InN was studied in PET-OMat-S+D3(BJ) (machine-learned potential) (remark: without LO-TO splitting), where its top zone-centre optical mode equals 555 1/cm. In experiments on InN (F-43m), the highest zone-centre phonon is 457 cm⁻¹ (film, Raman scattering).
tetragonal SrC2 [I4/mmm, tetragonal] (+3% uniaxial deformation along [110], cell otherwise fixed) was studied in PBEsol (remark: without LO-TO splitting), where its top zone-centre optical mode equals 1838 1/cm. As measured, unstrained SrC2 (I4/mmm) has a highest zone-centre phonon of 1852 cm⁻¹ (Raman).
Within PBE, SnO2 [C2221, orthorhombic] (remark: without LO-TO splitting) is found to have a top zone-centre optical mode of 883 1/cm. Experimentally, SnO2 (rutile, P42/mnm) has a highest zone-centre phonon of 782 cm⁻¹ (single crystal, B2g, Raman active).
Ba2TiTaO6 [P4/mmm, tetragonal] (+3.38% [100]/[001] shear strain) was studied in SevenNet-0 (machine-learned potential) (remark: without LO-TO splitting), where its top zone-centre optical mode equals 479 1/cm.